Simulation summary

formula; symmetry; observed; functional; result
K₂PbVCl₆; P1̄; -; r2SCAN+U+rVV10; CBM effective mass 2.50 mₑ
Cu₂GeTe₂; C2/c; -; r2SCAN+rVV10; "barycentre of the filled part of the Te 5s band referenced to the Fermi energy -11.93 eV; n(Te 5p) per atom summed over filled states 4.4; barycentre of the filled part of the Te 5p band referenced to the Fermi energy -3.61 eV"
Nb₂Ni₂In; P4/mbm; -; DFT-r2SCAN; "n(Nb 4d) per atom summed over filled states 4.3; barycentre of the filled part of the Nb 4d band referenced to the Fermi energy -2.72 eV; n(Ni 3d) per atom summed over filled states 8.8; barycentre of the filled part of the Ni 3d band referenced to the Fermi energy -2.63 eV; n(In 5s) per atom summed over filled states 1.0; barycentre of the filled part of the In 5s band referenced to the Fermi energy -6.98 eV"
TlI-type AgCl; -; AgCl (Fm-3m): smallest direct gap 5.15 eV (single crystal, direct transition at zone centre), band gap 3.25 eV; DFT-HSE06; "theoretical minimum vertical gap between the valence and conduction bands 3.53 eV; theoretical band gap including spin-orbit coupling 1.84 eV"
C₁₁H₁₀O₂; P1̄; -; r2SCAN+SOC; "valence-band spin-splitting energy 0.00 meV; valence-band spin-splitting strength αv 0.00 eV Å; conduction-band spin splitting 0.00 meV; k-linear conduction-band spin-splitting coefficient 0.00 eV Å"
Y₆SbP₂Te₃; C2/m; -; r2SCAN+rVV10; enthalpy of formation -1.72 eV/atom
Y2Pt4InSi3; P-4m2; -; DFT-r2SCAN; "ε2 at 3 eV excluding the intraband (Drude) term 8.6; ε2 at 5 eV excluding the intraband (Drude) term 8.6"
Ca2Ni4ZnP3; P-4m2; -; DFT-r2SCAN; product of resistivity and electron mean free path along the least favourable axis 19.5 ×10⁻¹⁶ Ω m²
Sr₂Ag₂Ge; C2/m; -; DFT-r2SCAN; V/N 28.7 Å3/atom
Zr8O3N2; C2/m; -; DFT-r2SCAN; "second-order elastic constant C44 98.3 GPa; second-order elastic constant C55 104 GPa; second-order elastic constant C66 113 GPa; second-order elastic constant C15 -3.7 GPa; second-order elastic constant C25 -18.7 GPa; second-order elastic constant C35 13.9 GPa"
Ba2SnSbO6; Fm-3m; -; DFT-r2SCAN; "shortest Sb–O bond length 2.08 angstrom; shortest Sn–O bond length 2.11 angstrom; shortest Ba–O bond length 2.96 angstrom"
Ba₂Pt₂In; Immm; -; DFT-r2SCAN; "magnitude of the In quadrupole coupling constant 190 MHz; frequency of the uppermost In NQR line 31.0 MHz"